1. TiO (P-6m2): GFN1-xTB (tight binding) mean atomic volume 10.3 Å^3/atom; vs lab value: TiO (Fm-3m): volume 9.11 Å³/atom (diffraction)
2. Cu2CdHfSe2Te2 (Fmm2), biaxial ε∥ = +1%, (001) plane: LDA mean atomic volume 25.4 Å^3/atom
3. ZrMo2O8 (C2/m): r2SCAN+D3(BJ) mean atomic volume 14.6 Å^3/atom; vs lab value: ZrMo2O8 (C2/c): volume 13.00 Å³/atom (diffraction)
4. ordered Sn0.25Ge0.625Si0.125 (R3m): PET-MAD-S 1.6 (machine-learned potential) mean atomic volume 25.5 Å^3/atom
5. ScSi2 (Cmcm): PBEsol mean atomic volume 16.2 Å^3/atom; vs lab value: ScSi2 (P6/mmm): volume 15.02 Å³/atom (diffraction)
6. CsLi2Cl3 (Immm): HSE06 mean atomic volume 24.7 Å^3/atom
7. Y2SSe2 (Immm): r²SCAN mean atomic volume 27.9 Å^3/atom
8. ordered Sr2Se0.5S2.5 (Cm): PBEsol mean atomic volume 25.1 Å^3/atom
9. TiCr5 (C2/m), biaxial ε∥ = -2.4%, (010) plane: HSE06 mean atomic volume 11.6 Å^3/atom
10. LaHf2Zn3In6 (C2/m): r²SCAN mean atomic volume 21.4 Å^3/atom
11. TaB (Cmcm), -0.75% uniaxial strain along [001]: CHGNet 0.3.0 (machine-learned potential) mean atomic volume 11.4 Å^3/atom; vs lab value: unstrained TaB (Cmcm): volume 11.21 Å³/atom (diffraction)
12. HfCu4Ga (F-43m): LDA mean atomic volume 13.0 Å^3/atom
13. Ga2Al2P3As (P3m1): HSE06 mean atomic volume 21.1 Å^3/atom
14. MgHg3S2Te2 (Pm), -0.8% biaxial strain in the (001) plane: SevenNet-l3i5 (machine-learned potential) mean atomic volume 30.7 Å^3/atom
15. Mg2CdHgS2Se2 (Pmm2): PBEsol mean atomic volume 25.4 Å^3/atom
16. YCu2Sn (Fm-3m): r2SCAN-L mean atomic volume 18.1 Å^3/atom